Simulation summary

We ran DD-r²SCANH with spin-orbit coupling on Ba2MgMoO6 (Fm-3m) and found that its calculated E_gap is 4.22 eV. As measured, Ba2MgMoO6 (Fm-3m) has a band gap of 2.7 eV (powder, diffuse reflectance).
When wurtzite ZnTe (P63mc) is calculated with GW (G0W0 from r²SCAN), the calculated E_gap is 2.54 eV. Experimentally, ZnTe (P63mc) has a band gap of 2.3 eV (nanostructure, micro-photoluminescence of single nanowires at room temperature).